Calculated properties

cubic Li3As [Fm-3m, no. 225], (110) surface, t_film = 19.5 Å by LDA => computed band gap 1.16 eV
orthorhombic ordered Sc0.75In0.25N [Pmmm, no. 47], point defect O_N (site 3 of 5), substitution level 1/16 by r²SCAN => lattice constant a 3.220 Å, lattice constant b 4.542 Å, lattice constant c 12.87 Å, mean distance from the doped site to its 6 nearest neighbours 2.352 Å, change in volume per atom -0.167 %
tetragonal Ti2NbN3 [I4/mmm, no. 139] by LDA (remark: doubtful: it includes the strain energy of another functional's geometry) => formation energy -2.15 eV/atom
Pb3BiSb5Te12, 2D sheet by r²SCAN => ionization energy 5.32 eV
YSc2In2N5 [R3m], neutral Sc-on-In antisite (site 1 of 2), 30-atom cell by r²SCAN => mean outward shift of the defect site's first shell of neighbours -0.037 Å, largest shift of a host atom 0.058 Å
hexagonal CoAg2Sn2 [P-6m2, no. 187] by r2SCAN+rVV10 => density of states within about 0.2 eV of the Fermi level 0.385 states/eV per atom
monoclinic LaTaO4 [P21/c], (001) surface, 3.8 Å film by LDA => surface energy 0.97 J/m2
rock-salt CsCl, (110) surface, t_film = 9.8 Å by LDA => electron affinity 1.58 eV
ZrSn2S6, point defect V_Sn⁰ in a sheet, calculated in a cell of 27 atoms by PBE0@PBE => computed widest gap near the Fermi level 2.638 eV, computed gap between filled and empty levels 2.638 eV
zinc-blende CdTe [F-43m], neutral Te vacancy, 32-atom cell, Cd-rich by PET-OMat-S (machine-learned potential) => formation energy 1.75 eV
trigonal ordered In0.5Al0.5As0.5P0.5 [P3m1, no. 156], (11-20) surface, t_film = 8.2 Å by LDA => ionization energy 5.64 eV
WMo3S4Te4 [Pm], P substituting for S (site 3 of 4), 25% P by PBE (remark: doubtful: the average over energy may be far from the value at the Fermi level itself, and can even change the other way) => density of states within about 0.4 eV of the Fermi level 0.351 states/eV per atom
rhombohedral ordered Ge0.25Si0.75 [R-3, no. 148] by GFN1-xTB (tight binding) => volume 20.6 Å³/atom
rhombohedral ordered GaTe0.5Se0.5 [R-3m, no. 166], (11-20) surface, t_film = 7.9 Å by PBE+D3(BJ) (remark: doubtful: it includes the strain energy of another functional's geometry) => surface energy 0.49 J/m2
orthorhombic ZrO2 [Pnma, no. 62], (010) surface, t_film = 3.4 Å by rigid-ion Morse (force field) => surface energy 1.77 J/m2; vs measured: ZrO2 (monoclinic, P21/c): mean surface energy 2.9 J/m² (surface enthalpy, hydrated surface, averaged over facets, calorimetry on nanoparticles)
wurtzite ZnS, (10-10) surface, t_film = 9.8 Å by PBE (remark: doubtful: it includes the strain energy of another functional's geometry) => surface energy 0.38 J/m2
cubic Al3Ag [Pm-3m, no. 221] by EAM (force field) => volume 16.7 Å³/atom
PbSi4C5 [R3m], neutral Si vacancy (site 4 of 4), 30-atom cell by HSE06 => net spin moment of the cell 2 μB, largest spin moment on one atom 0.376 μB
BaFe2Al9 [P6/mmm], Co substituting for Fe, 1 in 4 by PBE => lattice constant a 7.984 Å, lattice constant c 3.945 Å, mean distance from the doped site to its 9 nearest neighbours 2.474 Å, change in volume per atom -0.306 %
wurtzite GaAs [P63mc], neutral H interstitial, 36-atom cell, As-rich by PBE+D3 (remark: doubtful: it includes the strain energy of another functional's geometry) => formation energy 1.87 eV
trigonal Sn3N4 [P31c, no. 159] by PBEsol => lattice constant a 9.105 Å, lattice constant c 6.592 Å
rhombohedral BiSbTeSe2 [R3m, no. 160] by PBE+D3(BJ) => bulk modulus 40 GPa; vs measured: BiSbTeSe2 (alloy, R-3m): bulk modulus 46.5 GPa (high-pressure X-ray diffraction)
MnO [R-3m], under +4.5% of biaxial strain in the (0001) plane by HSE03 => computed widest gap near the Fermi level 2.426 eV, computed gap between filled and empty levels 2.426 eV, largest spin moment on one atom 4.291 μB; vs measured: unstrained MnO (Fm-3m): band gap 3.7 eV; unstrained MnO (NaCl type, rhombohedrally distorted, R-3m): ordered moment 4.7 μB (for Mn)
monoclinic Co3Ni2Si10 [C2/m, no. 12], (100) surface, t_film = 11.0 Å by r²SCAN (remark: doubtful: it includes the strain energy of another functional's geometry) => surface energy 1.96 J/m2
PbBrI [R3m] by vdW-DF-cx => volume 38.4 Å³/atom
beta-tin Si [I41/amd, no. 141], (001) surface, t_film = 7.2 Å by SCC-DFTB (tight binding) => computed band gap 0.00 eV; vs measured: bulk Si (crystalline, Fd-3m): band gap 1.1 eV
HFeSe2 [Pnnm], (010) surface, 8.9 Å film by PBE => density of states within about 0.2 eV of the Fermi level 0.755 states/eV per atom, spin polarisation near the Fermi level -44.14 %, largest spin moment on one atom 2.315 μB
zinc-blende AlP [F-43m, no. 216], (110) surface, t_film = 11.7 Å by HSE06 => computed smallest direct gap 2.467 eV; vs measured: bulk AlP (zincblende, F-43m): smallest direct gap 3.63 eV (4 K, optical)
triclinic ordered Sn0.25Si0.25Ge0.5 [P1, no. 1], point defect V_Si⁰ (site 3 of 3), 24-atom host supercell, chemical potentials taken from the elemental phases by LDA (remark: doubtful) => formation energy 1.12 eV
Sb4Se3Te3 [C2/m], (010) surface, 8.3 Å film by HSE06 => computed smallest direct gap 1.668 eV
MnBi2Te4 [R-3m], sheet, 1 layer by rev-vdW-DF2 => electron affinity 4.30 eV
chalcopyrite AgInSe2, (110) surface, t_film = 6.4 Å by r2SCAN+D3(BJ)-ATM => surface energy 0.44 J/m2